Calculated properties

Task: estimate the r2SCAN result for intermetallic CrMoAu₁₀ [C2/m].
Answer: density of states within about 0.4 eV of the Fermi level 0.464 states/eV per atom, spin polarisation near the Fermi level 12.80 %, highest zone-centre vibration of the computed cell 174.7 cm⁻¹, largest spin moment on one atom 3.975 μB and energy of mixing from CrAu5 and MoAu5 in the C2/m structure 5.941 meV/atom

Q: What does PBEsol give for the strontium niobium oxide SrNb₂O₆ [C2/m]?
A: The shear modulus (Hill average) is 45.89 GPa, the Young's modulus (Hill average) is 118.5 GPa, the highest zone-centre vibration of the computed cell is 843.2 cm⁻¹, the Poisson's ratio (Hill average) is 0.292, the longitudinal speed of sound in a polycrystal is 5.768 km/s and the transverse speed of sound in a polycrystal is 3.128 km/s.

Q: What does MS-PBEl give for Sr₃BaH₄P₄ [Imm2]?
A: The volume is 24.2 Å³/atom.

Q: What does SevenNet-l3i5 (machine-learned potential) give for AgScPbO4 [I-4]?
A: The lowest optical phonon at the zone centre (negative if imaginary) is 56.01 cm⁻¹.

Q: What does AM05 give for intermetallic Ti₂WIn [P4/mmm]?
A: The volume is 17.1 Å³/atom.

Task: estimate the DD-r²SCANH result for Be₂CdS₂Se [Imm2] (-0.8% uniaxial strain parallel to [100]).
Answer: theoretical smallest direct gap 3.095 eV

Q: What does HSE12s give for IrCoTi₂Zr₂Si₄ [C222]?
A: The density of states within about 0.2 eV of the Fermi level is 0.387 states/eV per atom, the spin polarisation near the Fermi level is 18.45 % and the largest spin moment on one atom is 1.920 μB.

In experiments on Y2O3 (cubic, Ia-3) at ambient pressure, the band gap is 5.6 eV.
Task: estimate the DD-r²SCANH result for the yttrium oxide Y₂O₃ [Pbcn] (at 10 GPa).
Answer: theoretical smallest direct gap 7.209 eV

Q: What does PBEsol give for CaYIr4 [F-43m]?
A: The Poisson's ratio (Hill average) is 0.323, the longitudinal speed of sound in a polycrystal is 4.676 km/s, the transverse speed of sound in a polycrystal is 2.389 km/s and the elastic Debye temperature is 307.0 K.

Q: What does PBEsol give for the lead silicide Pb₅Si₃ [P4̄3m] (remark: without LO-TO splitting)?
A: The highest zone-center phonon frequency is 284 cm-1.

Q: What does r²SCAN+SOC give for the hafnium zirconium molybdenum silicide Hf₂ZrMoSi₂ [Fmm2]?
A: The density of states within about 0.2 eV of the Fermi level is 0.634 states/eV per atom.

Q: What does optPBE-vdW give for LiSc2TaO6 [R3]?
A: The elastic constant C33 is 163.8 GPa, the elastic constant C44 is 54.31 GPa, the Poisson's ratio (Hill average) is 0.265, the longitudinal speed of sound in a polycrystal is 6.073 km/s, the transverse speed of sound in a polycrystal is 3.436 km/s and the elastic Debye temperature is 499.2 K.

Task: estimate the r²SCAN+D3(BJ) result for the yttrium boride YB [P2₁/m].
Answer: density of states within about 0.4 eV of the Fermi level 0.608 states/eV per atom

Task: estimate the HSE06 result for the hafnium tungsten titanium carbide HfWTi₂C₄ [Pmmm].
Answer: density of states within about 0.2 eV of the Fermi level 0.250 states/eV per atom

Task: estimate the PBEsol result for intermetallic Ta₃Pb [P4/mmm].
Answer: formation energy 0.19 eV/atom

Q: What does rev-vdW-DF2 give for In6LuScO2 [Fm-3m] (remark: doubtful: it includes the strain energy of another functional's geometry)?
A: The formation energy is -0.38 eV/atom.

Task: estimate the PBEsol result for the magnesium tantalum oxide MgTa₂O₆ [C2/m] (remark: doubtful).
Answer: mean electron effective mass 1.49 m_e

Task: estimate the r2SCAN result for the radium sulfide RaS₂ [C2/c] (+1.6% (001) biaxial strain, out-of-plane dimension fixed).
Answer: lowest optical phonon at the zone centre (negative if imaginary) 49.06 cm⁻¹

Q: What does LDA give for intermetallic RuGa₃ [P4₂/mnm]?
A: The theoretical band gap is 0.34 eV.

Task: estimate the PBEsol result for LaRa₂SbO₆ [R3̄] (-0.75% uniaxial strain parallel to [112̄0]).
Answer: static dielectric constant 25.6

Q: What does PET-OMat-S+D3(BJ) (machine-learned potential) give for Ga₂In₂TeSe₅ [Cm]?
A: The shear modulus (Hill average) is 12.40 GPa, the Young's modulus (Hill average) is 32.77 GPa, the highest zone-centre vibration of the computed cell is 265.1 cm⁻¹, the energy of mixing from InGaSe3 and InGaTe3 in the Cmc21 structure is 1.482 meV/atom and the Poisson's ratio (Hill average) is 0.321.

In the lab, Ga3AlN4 (alloy, P63mc) shows a band gap of 3.95 eV (film, 106 nm, 300 K, spectroscopic ellipsometry).
Task: estimate the DD-RSH-CAM result for the gallium aluminum nitride Ga₃AlN₄ [I4̄2m] (+2.4% (001) biaxial strain, out-of-plane dimension fixed).
Answer: theoretical smallest direct gap 3.595 eV

Q: What does WC give for intermetallic InNbCu₄ [F4̄3m]?
A: The net magnetic moment is 0.26 μB/atom.

Task: estimate the PBEsol result for ZrSnS4 [I-4].
Answer: lowest optical phonon at the zone centre (negative if imaginary) 58.64 cm⁻¹, mean electronic relative permittivity 6.136 and long-wavelength refractive index (mean over directions) 2.477

Experiment gives unstrained CaZrF6 (Fm-3m) a highest zone-centre phonon of 637 cm⁻¹ (powder, 295 K, micro-Raman).
Task: estimate the r2SCAN result for the calcium zirconium fluoride CaZrF₆ [C2/m] (in the CaTiF₆ lattice) (remark: without LO-TO splitting).
Answer: highest zone-center phonon frequency 635 cm-1

Q: What does r2SCAN give for the zinc aluminum tin nitride ZnAl₂SnN₄ [I4̄]?
A: The volume is 11.8 Å³/atom.

Task: estimate the HSE06 result for scheelite-type WBaO₄ [I4₁/a] ([110]–[001] shear strain: +1.2%).
Answer: lowest optical phonon at the zone centre (negative if imaginary) 64.57 cm⁻¹

Q: What does PBEsol give for the hafnium vanadium oxide Hf₃VO₈ [Immm]?
A: The density of states within about 0.4 eV of the Fermi level is 0.303 states/eV per atom, the spin polarisation near the Fermi level is 99.10 %, the shear modulus (Hill average) is 97.02 GPa, the Young's modulus (Hill average) is 254.2 GPa, the highest zone-centre vibration of the computed cell is 795.6 cm⁻¹ and the largest spin moment on one atom is 0.861 μB.

Task: estimate the LDA (VWN) result for intermetallic TaIrTiAl [F4̄3m] (remark: not the ground state).
Answer: theoretical band gap 0.00 eV

Task: estimate the rVV10 result for PbMnBr2I2 [C2/m].
Answer: lowest optical phonon at the zone centre (negative if imaginary) 37.05 cm⁻¹

Q: What does HSE06 give for intermetallic VTaNbIr [F4̄3m] (in the TiTaNbIr lattice)?
A: The lowest optical phonon at the zone centre (negative if imaginary) is 136.1 cm⁻¹.

Q: What does SevenNet-l3i5 (machine-learned potential) give for the strontium calcium titanium nitride SrCaTi₂N₄ [P4mm]?
A: The elastic constant C11 is 151.5 GPa, the elastic constant C12 is 159.2 GPa, the elastic constant C13 is 65.67 GPa, the elastic constant C33 is 176.7 GPa and the elastic constant C44 is 44.57 GPa.